Computed values

tetragonal TaPdGe2 [P4/nmm, no. 129], lattice fixed to that of TaCuGe2 | PBEsol | phonon-limited basal-plane resistivity at 300 K: 34.41 μΩ·cm | phonon contribution to the c-axis resistivity at 300 K: 82.72 μΩ·cm | total EPC strength λ: 0.456 | 300 K electron mean free path: 6.211 nm
tetragonal Sr2LaCu [P4mm, no. 99] | r²SCAN | phonon-limited basal-plane resistivity at 300 K: 129.3 μΩ·cm | phonon contribution to the c-axis resistivity at 300 K: 111.4 μΩ·cm | total EPC strength λ: 0.771 | 300 K electron mean free path: 2.083 nm
trigonal SrZn2Ge2 [P-3m1, no. 164] | r²SCAN | phonon-limited basal-plane resistivity at 300 K: 26.41 μΩ·cm | phonon contribution to the c-axis resistivity at 300 K: 68.71 μΩ·cm | total EPC strength λ: 0.618 | 300 K electron mean free path: 5.095 nm [lab value: SrZn2Ge2 (I4/mmm): resistivity 53.6 μΩ cm (single crystal, in the basal plane, 295 K, four-probe)]
hexagonal Zr2CN [P63/mmc, no. 194] | r²SCAN | phonon-limited basal-plane resistivity at 300 K: 46.15 μΩ·cm | phonon contribution to the c-axis resistivity at 300 K: 37.85 μΩ·cm | total EPC strength λ: 0.797 | 300 K electron mean free path: 3.155 nm
D022 TaPd3 | PBEsol | phonon-limited basal-plane resistivity at 300 K: 8.872 μΩ·cm | phonon contribution to the c-axis resistivity at 300 K: 11.87 μΩ·cm | total EPC strength λ: 0.170 | 300 K electron mean free path: 16.27 nm
tetragonal NbPt [P4/nmm, no. 129] | r²SCAN | phonon-limited basal-plane resistivity at 300 K: 12.82 μΩ·cm | phonon contribution to the c-axis resistivity at 300 K: 23.89 μΩ·cm | total EPC strength λ: 0.420 | 300 K electron mean free path: 7.768 nm
rhombohedral Zr2ZnGa3 [R-3m, no. 166] | r²SCAN | phonon-limited basal-plane resistivity at 300 K: 29.03 μΩ·cm | phonon contribution to the c-axis resistivity at 300 K: 33.77 μΩ·cm | total EPC strength λ: 0.166 | 300 K electron mean free path: 8.002 nm
tetragonal Co2AgSi2 [P4/mbm, no. 127], lattice fixed to that of Co2CuSi2 | r²SCAN | phonon-limited basal-plane resistivity at 300 K: 10.38 μΩ·cm | phonon contribution to the c-axis resistivity at 300 K: 9.998 μΩ·cm | total EPC strength λ: 0.105 | 300 K electron mean free path: 21.68 nm
hexagonal HfZrCTe [P-6m2, no. 187] | r²SCAN | phonon-limited basal-plane resistivity at 300 K: 15.44 μΩ·cm | phonon contribution to the c-axis resistivity at 300 K: 23.52 μΩ·cm | total EPC strength λ: 0.178 | 300 K electron mean free path: 17.27 nm
tetragonal PtPdNi2Si2 [P4mm, no. 99], ε_[001] = -0.8%, uniaxial | PBEsol | phonon-limited basal-plane resistivity at 300 K: 10.07 μΩ·cm | phonon contribution to the c-axis resistivity at 300 K: 12.64 μΩ·cm | total EPC strength λ: 0.120 | 300 K electron mean free path: 25.88 nm
tetragonal Ti2Ru [I4/mmm, no. 139] | r²SCAN | phonon-limited basal-plane resistivity at 300 K: 18.01 μΩ·cm | phonon contribution to the c-axis resistivity at 300 K: 52.61 μΩ·cm | total EPC strength λ: 0.451 | 300 K electron mean free path: 4.601 nm
NiAs-type TiAs, under an applied pressure of 8 GPa | PBEsol | phonon-limited basal-plane resistivity at 300 K: 44.78 μΩ·cm | phonon contribution to the c-axis resistivity at 300 K: 25.34 μΩ·cm | total EPC strength λ: 0.361 | 300 K electron mean free path: 3.695 nm
hexagonal ScCuSi [P-62m, no. 189] | PBEsol | phonon-limited basal-plane resistivity at 300 K: 36.36 μΩ·cm | phonon contribution to the c-axis resistivity at 300 K: 16.76 μΩ·cm | total EPC strength λ: 0.118 | 300 K electron mean free path: 16.16 nm
rhombohedral ZrP [R3m, no. 160] | r²SCAN (remark: doubtful) | phonon-limited basal-plane resistivity at 300 K: 30.83 μΩ·cm | phonon contribution to the c-axis resistivity at 300 K: 78.62 μΩ·cm | total EPC strength λ: 0.129 | 300 K electron mean free path: 12.70 nm
NaPt3B [P6/mmm] | PBEsol | phonon-limited basal-plane resistivity at 300 K: 8.948 μΩ·cm | phonon contribution to the c-axis resistivity at 300 K: 6.295 μΩ·cm | total EPC strength λ: 0.213 | 300 K electron mean free path: 17.17 nm
hexagonal BaPt2Zn3 [P6/mmm, no. 191] | r²SCAN | phonon-limited basal-plane resistivity at 300 K: 29.62 μΩ·cm | phonon contribution to the c-axis resistivity at 300 K: 10.13 μΩ·cm | total EPC strength λ: 0.455 | 300 K electron mean free path: 7.886 nm